KYZr2O6 [P4/mmm] was studied in GGA-PBE (remark: doubtful), where its conduction-band effective mass equals 0.54 m_0.

Within DFT-LDA, BN [P-6m2] is found to have an elastic tensor component C33 of 31.64 GPa and an elastic tensor component C44 of 6.44 GPa.

Within GGA-PBEsol, Ga5In2N7 [I-4m2] (+0.8% isotropic strain within the (001) plane) is found to have a strain along the (001) plane normal of -0.918 %.

Ag2Cu3PdSn2 [Pm] (-2.4% uniaxial deformation along [100]) was studied in WC, where its electronic DOS in a window of about ±0.2 eV centered on the Fermi energy equals 0.327 states/eV per atom.

Within GGA-PBEsol, Cu2SSe [P-6m2] is found to have a density of 6.479 g/cm3, an average nearest-neighbor distance ⟨dNN⟩ of 2.476 Å, an a-axis lattice constant of 3.665 Å, a cell parameter along the c axis of 5.247 Å and an avg. NN distance at the Cu site (8 neighbors) of 2.523 Å.

orthorhombic lead(II) bromide was studied in GGA-PBEsol, where its density equals 6.818 g/cm3, its average nearest-neighbor distance ⟨dNN⟩ equals 2.974 Å, its a-axis lattice constant equals 7.951 Å, its unit-cell parameter b equals 4.679 Å, its cell parameter along the c axis equals 9.610 Å and its avg. 1NN shell distance (Br site) equals 3.108 Å. When it is measured, the density is 6.66 g/cm³ and a = 8.068, b = 4.767, c = 9.466 Å (on the paper's own axes).

Within WC, cubic potassium hexabromoselenate [Fm-3m] is found to have a calculated lowest direct bandgap of 1.912 eV.

alpha-GeSe [Pnma] was studied in DFT-LDA (remark: doubtful: it includes the strain energy of another functional's geometry), where its E_form equals -0.20 eV atom⁻¹. Measurements on it find a formation enthalpy of -50.3 kJ/mol (298.15 K).